Computed values

compound  symmetry  case  theory  mean atomic volume [A^3/atom]  measured
cubic PbFCl  No. 216  -  LDA  22  PbFCl (P4/nmm): volume = 20.32 Å³/atom (diffraction)
Cu2TeSe  P-6m2  at 6 GPa  PBE  21  -
Mo4S7Se  Pm  -  PBE+D3(BJ)  18  -
tetragonal TiPdGe  No. 129  -  AM05  15  TiPdGe (P-62m): volume = 15.52 Å³/atom (293 K, diffraction)
tetragonal ZrSi5N8  No. 82  -  PET-OMat-S+D3(BJ) (machine-learned potential)  11  -
Cs2PbSnBr6  P4/mmm  -  PBE  42  -
Si3GeO8  C2/m  -  PBE+rVV10L  8  -
tetragonal LaPd2Sb2  No. 129  +0.5% biaxial strain in the (100) plane  PBEsol  22  -
trigonal GaAl2Bi3  No. 156  -  PET-MAD-S 1.6 (machine-learned potential)  32  -
tetragonal Mg2Co3Ni3C2  No. 99  -  PET-OMat-S (machine-learned potential)  11  -
Mg2ZrSnO6  P4/mmm  -  AM05  13  -
trigonal ordered In0.5Ga0.5N  No. 156  -  MACE-MPA-0 (machine-learned potential)  14  -
monoclinic MgScGaSnN4  No. 6  +3.6% biaxial strain in the (100) plane  PW91  14  -
monoclinic ordered InP0.5As0.5  No. 8  -1% uniaxial strain along [100]  PBE  28  -
trigonal ordered CdSe0.5Te0.5  No. 156  at 8 GPa  LDA  27  -
rhombohedral SbScS3  No. 161  at 0.5 GPa  MACE-MPA-0 (machine-learned potential)  25  -